Computed values

| Crystal | Symmetry | experiment | Functional | Computed smallest direct gap [eV] | Hole mass (harmonic mean over directions) [m_e] |
|---|---|---|---|---|---|
| Ba1 N2 Zr1 | No. 122 | Ba1 N2 Zr1 (P4/nmm): smallest direct gap 1.99 eV (298 K, diffuse reflectance) | DFT-HSE06 | 3.172 | 0.810 |